| Formula | Symmetry | System | Theory | Result | observed |
|---|---|---|---|---|---|
| Cu2La | P6/mmm | - | GGA-PBE | volume per atom 21.0 Å3/atom | volume 20.81 Å³/atom (diffraction) |
| HfP2 | Pnma | (210) facet | r²SCAN | surface energy 1.18 J/m2 | - |